| compound | symmetry | case | method | calculated E_g [eV] | measured |
|---|---|---|---|---|---|
| BN | F-43m, cubic | -1% biaxial strain in the (110) plane | HSE06@PBE | 5.76 | unstrained BN (zincblende, F-43m): band gap = 6.4 eV (300 K, indirect) |
| GaP | - | +1% biaxial strain in the (001) plane | HSE06@PBE | 2.07 | unstrained GaP (F-43m): band gap = 2.26 eV (approximate) |
| antifluorite Li2Se | Fm-3m | - | HSE06+D3(BJ) | 3.83 | - |
| Na3As-type Li₃P | - | +1% biaxial strain in the (0001) plane | GW (G0W0@PBE) | 1.51 | - |
| AlBN2 | Pm | - | GW (G0W0@PBE) | 2.99 | - |
| rock-salt CaTe | Fm-3m, cubic | at 1 GPa | DFT (PBEsol) | 1.23 | CaTe (Fm-3m) at ambient pressure: optical gap = 4.1 eV |
| rock-salt BaSe | Fm-3m, cubic | +1% biaxial strain in the (001) plane | r²SCAN+D4 | 2.37 | unstrained BaSe (NaCl type, Fm-3m): band gap = 3.42 eV (single crystal, 2 K, indirect, X conduction band to Gamma valence band) |
| K₂HgO₂ | I4/mmm, tetragonal | - | HSE06@PBE | 3.59 | - |
| Au₂CuIn | P-6m2, hexagonal | - | r²SCAN+D3(BJ) | 0.00 | - |
| RbN3 | P4/mmm | +1.5% biaxial strain in the (100) plane | DFT (PBEsol) | 3.67 | - |
| HfTaC | P3m1, trigonal | on the lattice of HfMoC | WC | 0.00 | - |
| ScYAlN3 | P3m1 | - | HSE03 | 1.12 | - |
| TiMoHfC | P6₃mc, hexagonal | - | DFT (PBE) | 0.00 | - |
| Zr2N2S | P-3m1 | - | DFT (PBEsol) | 0.53 | Zr2N2S (P63/mmc): optical gap = 2.9 eV (film, nanostructure, 99 nm, ellipsometry) |
| SrWO₄ | I4₁/a, tetragonal | on the lattice of CaWO4 | DFT (PBE) | 4.27 | - |
| TaMoCO | P3m1, trigonal | on the lattice of TaMoCN | DFT (PBE) | 0.00 | - |
| Sr₄TeSe₃ | Pm-3m, cubic | - | DFT (PBEsol) | 1.87 | - |
| CaCN2 | R-3m | - | PBE0@PBE | 5.57 | - |
| Sr₂ZnN₂ | I4/mmm, tetragonal | on the lattice of Ca2ZnN2 | HSE06@PBE | 1.61 | - |
| HfTiSi₄ | F222, orthorhombic | - | optB88-vdW | 0.00 | - |
| In2NSb | P-4m2 | - | WC | 0.00 | - |
| AuGa₂ | Fm-3m, cubic | on the lattice of PtGa2 | DFT (PBE) | 0.00 | unstrained AuGa2 (CaF2 type, Fm-3m): band gap = 0 eV (a metal, no gap) |
| layered LiCoO₂ | R-3m, rhombohedral | at 10 GPa | DFT (LDA) | 1.00 | - |
| zinc-blende ZnSe | F-43m | - | DFT (PBE) | 1.15 | band gap = 2.8 eV (cubic) |